rhombohedral Na$_{2}$OsCl$_{6}$ in R$\bar{3}$, -1.5% equibiaxial strain in (0001), other strain components zero / HSE (remark: doubtful) / calculated energy gap 1.47 eV
orthorhombic Pd$_{3}$S in Cmcm, under uniaxial strain of +3% in the [100] direction / HISS / calculated energy gap 0.00 eV
Ta2W3Mo2 in R-3m, -2% biaxial strain in the (0001) plane / GGA-PBEsol / N(E) within ~0.2 eV of E$_{F}$ 0.386 states/eV per atom / strain energy per atom 16.16 meV/atom / average in-plane stress (tensile positive) -8.062 GPa
tetragonal NaLiZnS$_{2}$ in I$\bar{4}$m2 / RPA@r²SCAN (remark: doubtful: it includes the strain energy of another functional's geometry) / formation energy -1.27 eV/atom
hexagonal CaHgSn in P6$_{3}$/mmc, in the unit cell of CaZnSn / GGA-PBEsol / N(E) within ~0.2 eV of E$_{F}$ 0.277 states/eV per atom
monoclinic Sr$_{2}$UCu$_{2}$S$_{5}$ in C2/m, +1.5% [001]/[010] shear strain / optPBE-vdW / highest spin moment of any atom 1.969 Bohr magnetons
monoclinic Sn$_{2}$Ge$_{3}$O$_{8}$ in C2/m, in the unit cell of Zn$_{2}$Ge$_{3}$O$_{8}$ / r²SCAN / ⟨d$_{NN}$⟩ 1.867 Å / mean distance between the tin site and the 5 closest atoms 2.259 Å
orthorhombic SnSe in Cmcm, in the unit cell of PbSe / r²SCAN+rVV10 / ⟨d$_{NN}$⟩ 2.693 Å / mean distance between the tin site and the 5 closest atoms 3.009 Å
orthorhombic MnCo$_{5}$Tl$_{6}$ in Cmmm, +2% equibiaxial strain in (001), other strain components zero / HSE / net spin moment 1.24 Bohr magnetons per atom
CoNiCuAl2 in P3m1, at 3 GPa / r²SCAN / calculated energy gap 0.00 eV
tetragonal Cd$_{3}$BN$_{3}$ in P4/mmm / WC / lowest Γ-point phonon frequency excluding acoustic modes (imaginary reported as negative) 51.76 1/cm
CaIrO3-type Fe$_{2}$O$_{3}$, +1.2% biaxial strain parallel to (010) / PET-OMat-S (machine-learned potential) / atomic volume 10.1 A^3/atom; vs experiment: unstrained Fe2O3 (R-3c): volume = 10.06 Å³/atom (diffraction)
monoclinic ordered Hf$_{0.8}$Zr$_{0.2}$S$_{2}$ in C2/m / r²SCAN+D3(BJ) / a-axis length 13.30 Å / b-axis lattice constant 3.630 Å / unit cell dimension c 13.87 Å / mass per unit volume 5.592 g/cc / ⟨d$_{NN}$⟩ 2.535 Å / conventional-cell β 93.24 deg
TlAgMnSnI6 in R3 / r²SCAN / directionally averaged hole effective mass (harmonic mean) 0.688 m₀ / highest spin moment of any atom 4.475 Bohr magnetons / median optical transition energy 4.839 eV
tetragonal CuAl$_{8}$ in I4/mmm, +2% equibiaxial strain in (001), other strain components zero / GGA-PBEsol / calculated energy gap 0.00 eV
hexagonal TaCu$_{3}$Al$_{2}$ in P6$_{3}$/mmc / SevenNet-0 (machine-learned potential) (remark: without LO-TO splitting) / highest Γ-point phonon frequency 334 1/cm
hexagonal Sc$_{3}$Co$_{2}$Ag$_{3}$ in P$\bar{6}$2m / r²SCAN / bulk modulus B$_{0}$ 103 GPa
monoclinic C$_{5}$H$_{5}$ClIP in P2$_{1}$/m / DFT-LDA (remark: doubtful) / CBM effective mass 2.18 m₀
cubic HfMnAuRh in F$\bar{4}$3m, in the unit cell of HfMnIrRh / LAK / net spin moment 1.16 Bohr magnetons per atom
trigonal PbTa$_{5}$C$_{3}$Ge$_{3}$ in P3m1 / MACE-MPA-0 (machine-learned potential) (remark: doubtful: it relaxed to a cell whose proportions differ from the given one's by over 8%) / atomic volume 18.1 A^3/atom
trigonal HgSe in P3$_{2}$21, under uniaxial strain of +0.8% in the [1$\bar{1}$00] direction / PET-MAD-S 1.6 (machine-learned potential) / atomic volume 28.1 A^3/atom; vs experiment: unstrained HgSe (F-43m): volume = 27.98 Å³/atom (diffraction)
SrRuFeO6 in P-31c / GGA-PBEsol (remark: doubtful: a reported test of magnetic order or of stability may not show what is said of it) / net spin moment 0.00 Bohr magnetons per atom
cubic FeCo$_{2}$Pb in Fm$\bar{3}$m / GGA-PBEsol (remark: without LO-TO splitting) / highest Γ-point phonon frequency 203 1/cm
rhombohedral PtAgF$_{6}$ in R$\bar{3}$, under uniaxial strain of +3% in the [1$\bar{1}$00] direction / mBEEF / calculated energy gap 0.00 eV